First-principles data

Task: estimate the GGA-PBEsol result for a neutral vacant Se site (site 4 of 5) in ZnCd5Se5Te (Pmm2) (24-atom host supercell).
Answer: theoretical largest energy gap near the Fermi level 0.755 eV and theoretical energy gap between occupied and unoccupied states 0.755 eV

Q: What does HSE give for PdK2S2 (Cmc21)?
A: The theoretical largest energy gap near the Fermi level is 2.300 eV and the theoretical energy gap between occupied and unoccupied states is 2.300 eV.

Task: estimate the vdW-DF result for a S dopant on an O site (site 1 of 3) in Hf3Ba2O8 (C2/m) (1 in every 16 substituted).
Answer: theoretical largest energy gap near the Fermi level 3.941 eV and theoretical energy gap between occupied and unoccupied states 3.941 eV

Task: estimate the DD-r2SCANH result for Ca6S5 (C2/m).
Answer: theoretical largest energy gap near the Fermi level 2.337 eV and theoretical energy gap between occupied and unoccupied states 1.258 eV

Task: estimate the DFT-LDA result for a neutral vacant Al site in AlSc2YN4 (Cmmm) (32-atom host supercell).
Answer: theoretical largest energy gap near the Fermi level 0.350 eV and theoretical energy gap between occupied and unoccupied states 0.000 eV

Q: What does ωB97X give for CuPN2 (I-42d)?
A: The theoretical largest energy gap near the Fermi level is 8.463 eV and the theoretical energy gap between occupied and unoccupied states is 8.463 eV.

Q: What does GW (G₀W₀@r2SCAN) give for gurimite (barium orthovanadate)?
A: The theoretical largest energy gap near the Fermi level is 6.381 eV and the theoretical energy gap between occupied and unoccupied states is 6.381 eV.
In the lab, it shows a band gap of 3.57 eV (powder, UV-vis diffuse reflectance).

Task: estimate the HSE result for a Hg dopant on a Cd site in cinnabar-phase cadmium telluride (1 in every 12 substituted).
Answer: theoretical largest energy gap near the Fermi level 0.690 eV and theoretical energy gap between occupied and unoccupied states 0.690 eV
In the lab, undoped CdTe (zinc blende, F-43m) shows a band gap of 1.5 eV.

Task: estimate the M06-2X result for In substituting for Zn (next to 2 S and 2 Se) in Cd2Zn3S2Se3 (Imm2) (1 in 9) (remark: doubtful: a hybrid seldom loses a moment, so this one has probably kept a false state from its start).
Answer: theoretical largest energy gap near the Fermi level 3.035 eV, theoretical energy gap between occupied and unoccupied states 0.000 eV, total spin moment per cell 0.000 μ_B and largest single-site spin moment (m_max) 0.045 μ_B

Task: estimate the DD-r2SCANH result for stannite copper cadmium germanium sulfide.
Answer: theoretical largest energy gap near the Fermi level 1.398 eV and theoretical energy gap between occupied and unoccupied states 1.398 eV
As measured, Cu2CdGeS4 (wurtz-stannite, Pmn21) has a band gap of 2.0 eV (300 K, average or recommended value).

Task: estimate the r²SCAN result for a neutral vacant Zn site (site 2 of 2) in Zn2MgO3 (P-3m1) (48-atom host supercell).
Answer: theoretical largest energy gap near the Fermi level 2.326 eV and theoretical energy gap between occupied and unoccupied states 0.000 eV
When Zn2MgO3 (alloy, P63mc) is measured, the band gap is 3.99 eV (film, optical transmission).

Task: estimate the HSE result for ordered AlP0.6Sb0.4 (Imm2).
Answer: theoretical largest energy gap near the Fermi level 1.344 eV and theoretical energy gap between occupied and unoccupied states 1.344 eV

Task: estimate the TM result for Hg3S2F2 (I213).
Answer: theoretical largest energy gap near the Fermi level 2.046 eV and theoretical energy gap between occupied and unoccupied states 2.046 eV

Q: What does HSEsol give for a Si dopant on an Al site (site 1 of 2) in Al2In4P3As3 (P3m1) (1 in every 8 substituted) (remark: doubtful)?
A: The theoretical largest energy gap near the Fermi level is 0.463 eV, the total spin moment per cell is 0.000 μ_B and the largest single-site spin moment (m_max) is 0.000 μ_B.

Q: What does GGA-PBEsol give for PdK4P2S8 (P-1)?
A: The theoretical largest energy gap near the Fermi level is 1.693 eV and the theoretical energy gap between occupied and unoccupied states is 1.693 eV.

Q: What does DSH give for a neutral S-on-Se antisite defect in Cd6S2Se3Te (P31m) (36-atom host supercell)?
A: The theoretical largest energy gap near the Fermi level is 2.237 eV and the theoretical energy gap between occupied and unoccupied states is 2.237 eV.

Task: estimate the GGA-PBEsol result for TiMg6O8 (Fm-3m).
Answer: theoretical largest energy gap near the Fermi level 3.653 eV and theoretical energy gap between occupied and unoccupied states 3.653 eV

Task: estimate the BEEF-vdW result for Si substituting for Sn in ZnSnGe2O7 (C2) (1 in 4).
Answer: theoretical largest energy gap near the Fermi level 2.441 eV and theoretical energy gap between occupied and unoccupied states 2.441 eV

Q: What does HSE give for a Te dopant on a Se site (site 2 of 3) in Pb7S4Se3 (P1) (1 in every 6 substituted)?
A: The theoretical largest energy gap near the Fermi level is 0.576 eV and the theoretical energy gap between occupied and unoccupied states is 0.576 eV.

Task: estimate the rMS-RPBEl result for Hg substituting for Sb in SnSb2Te4 (R-3m) (1 in 8).
Answer: theoretical largest energy gap near the Fermi level 0.321 eV and theoretical energy gap between occupied and unoccupied states 0.000 eV

Q: What does r2SCAN-L give for Sc8S4AsSe7 (C2) (far pair)?
A: The theoretical largest energy gap near the Fermi level is 0.243 eV and the theoretical energy gap between occupied and unoccupied states is 0.000 eV.

Task: estimate the r²SCAN result for a Ru dopant on a Fe site (site 1 of 3) in Fe4OF7 (Imm2) (1 in every 12 substituted) (remark: doubtful: the moment doesn't fit the electron count, so bands are partly filled on this k-mesh).
Answer: theoretical largest energy gap near the Fermi level 0.252 eV and theoretical energy gap between occupied and unoccupied states 0.000 eV

Task: estimate the DD-r2SCANH result for a neutral Ag vacancy in Rb2AgCrCl6 (Fm-3m) (40-atom cell).
Answer: theoretical largest energy gap near the Fermi level 3.007 eV, theoretical energy gap between occupied and unoccupied states 0.828 eV, total spin moment per cell 11 μ_B and largest single-site spin moment (m_max) 3.033 μ_B

Q: What does r²SCAN give for BaO8Cl2 (Fddd)?
A: The theoretical largest energy gap near the Fermi level is 6.715 eV and the theoretical energy gap between occupied and unoccupied states is 6.715 eV.